SrCaTi2O6 (space group Cmmm) / PBE+U / reciprocal of the direction-averaged inverse hole effective mass: 1.140 m_e
cubic calcium ferrate(IV) / DFT (r2SCAN) / average volume per atom: 10.6 Å3/atom
Co3 Pt1 Si4 (space group R3) / GFN1-xTB (tight binding) (remark: without LO-TO splitting) / highest phonon wavenumber at q = 0 (without LO–TO splitting): 391 cm⁻¹
molybdenum mononitride (space group P6_3/mmc), ε_biax = -1% in the (0001) plane / MACE-MPA-0 (machine-learned potential) / energy difference ΔE with respect to the unstrained lattice: 5.201 meV atom⁻¹ / mean biaxial stress (tension positive): -8.625 GPa
In5AlN6 (space group Cm), at 2.5 GPa / DFT-PBEsol / longest N–neighbour distance in the first coordination sphere: 2.201 Å / volume change: -1.652 %
In2B4N3P3 (space group Amm2), at 2 GPa / PBE+D3(BJ) / conduction-band effective mass: 0.53 m_e
2H-molybdenum(IV) telluride (space group P6_3/mmc), ε_biax = +2% in the (0001) plane / LDA (VWN) / theoretical smallest valence-to-conduction band gap at the same k-point: 0.877 eV [experiment: MoTe2 (P63/mmc): smallest direct gap = 1.06 eV (roughly, as the A exciton's energy, at an unstated temperature, by spectroscopic ellipsometry, on exfoliated multilayer flakes)]
cubic aluminium phosphide, ε_biax = -1.6% in the (111) plane / DFT-PBE / lattice parameter a: 5.463 Å / ρ_calc: 2.362 g/cm³ / average distance from each atom to its closest neighbor: 2.360 Å / minimum distance from Al to its nearest neighbors: 2.360 Å / longest Al–neighbour distance in the first coordination sphere: 2.381 Å / strain perpendicular to the (111) plane: 0.847 % [experiment: unstrained AlP (F-43m): density = 2.42 g/cm³; unstrained AlP (sphalerite, F-43m): a = 5.451 Å (298 K)]
La1 Pt2 Si2 (space group I4/mmm) / CHGNet 0.3.0 (machine-learned potential) / average volume per atom: 18.5 Å3/atom
Al8 Au4 Y1 (space group I4/mmm) / DFT-PBE / ρ_calc: 7.844 g/cm³ / average distance from each atom to its closest neighbor: 2.708 Å / lattice parameter a: 8.937 Å / c: 5.792 Å / average of the 10 shortest interatomic distances from the Au site: 2.775 Å
LuLaTe6, sheet, +1.5% biaxial strain in its plane / DFT-PBE / average distance from each atom to its closest neighbor: 3.170 Å / thickness d from the bottommost to the topmost atom: 9.222 Å / minimum distance from Te to its nearest neighbors: 3.129 Å / longest Te–neighbour distance in the first coordination sphere: 3.414 Å
Al3 As1 P1 Sb1 (space group P3m1), -4.5% (0001) biaxial strain, out-of-plane dimension fixed / PET-MAD-S 1.6 (machine-learned potential) / energy difference ΔE with respect to the unstrained lattice: 51.76 meV atom⁻¹ / mean biaxial stress (tension positive): -8.395 GPa